Simulation summary

Calculations on the ordered In0.5Al0.5As0.5Sb0.5 (11-20) surface (P3m1, #156) (10.8 Å film) with DFT (PBEsol) yield an electron affinity of 4.09 eV.
Experimentally, ZrSiO4 (I41/amd) has a volume of 10.94 Å³/atom (diffraction). With rigid-ion Morse (force field), we obtain for ZrSiO4 (zirconium silicate) (F-43m, #216) an atomic volume of 24.4 Å3/atom.
As measured, AlN (P63mc) has an electron affinity of 1.9 eV. Calculations on the (10-10) facet of AlN (aluminum nitride) (13.5 Å film) with TPSS yield an electron affinity of 2.82 eV.
With DFT (PBE), we obtain for the Sr2BaO3 (10-10) surface (P-3m1, #164) (12.8 Å film) an electron affinity of 1.96 eV.
Calculations on NbAlN2 (R-3m, #166) with MACE-MPA-0 (machine-learned potential) yield an atomic volume of 9.7 Å3/atom.
In experiments on TiCl3 (R-3), the volume is 24.04 Å³/atom (diffraction). With rev-vdW-DF2, we obtain for alpha-titanium trichloride (R-3, #148) an atomic volume of 22.3 Å3/atom.
Calculations on a sheet of PbTiTe3 (R3m) (2 layers) with DFT-LDA yield a D(E) averaged from about 0.2 eV below to about 0.2 eV above E_F of 0.586 states/eV per atom.
Measurements on Ag2ReCl6 (R-3) find a volume of 23.19 Å³/atom (293 K, diffraction). With rev-vdW-DF2, we obtain for Ag2ReCl6 (R-3, #148) an atomic volume of 22.8 Å3/atom.